{"compound": "Pb2SSe", "space_group": "P4/mmm", "system": "(110) surface, 9.0 Å film", "method": "LDA", "VBM depth below vacuum [eV]": 4.5}
{"compound": "2H-gallium(II) sulfide", "system": "ultrathin sheet, 4-layer-thick film", "method": "PBE+D3(BJ)", "VBM depth below vacuum [eV]": 5.7, "measured": "GaS (P63/mmc): ionisation energy 6.5 eV"}
{"compound": "GST", "space_group": "#8", "system": "(010) facet, 6.1 Å thick", "method": "LDA", "VBM depth below vacuum [eV]": 4.8}
{"compound": "ordered GaTe₀.₅Se₀.₅", "space_group": "#8", "system": "ultrathin sheet, 3-layer-thick film", "method": "PBE+D3(BJ)", "remark": "doubtful", "VBM depth below vacuum [eV]": 4.5}
{"compound": "zinc-blende GaP", "space_group": "F-43m", "system": "(110) surface, 11.5 Å film", "method": "HSE06@PBE", "VBM depth below vacuum [eV]": 5.8, "measured": "ionisation energy 6.01 eV ((110) face)"}
{"compound": "R8 silicon", "system": "(112̄0) facet, 11.7 Å thick hydrogen-passivated film", "method": "HSE06", "VBM depth below vacuum [eV]": 4.8}
{"compound": "Ga₆P₃Sb₂As", "space_group": "#5", "system": "(100) facet, 12.3 Å thick", "method": "PBE+D3(BJ)", "VBM depth below vacuum [eV]": 4.8}
{"compound": "ordered Cd₀.₂Zn₀.₈Te", "space_group": "#160", "system": "(112̄0) facet, 6.5 Å thick", "method": "LDA", "VBM depth below vacuum [eV]": 5.4}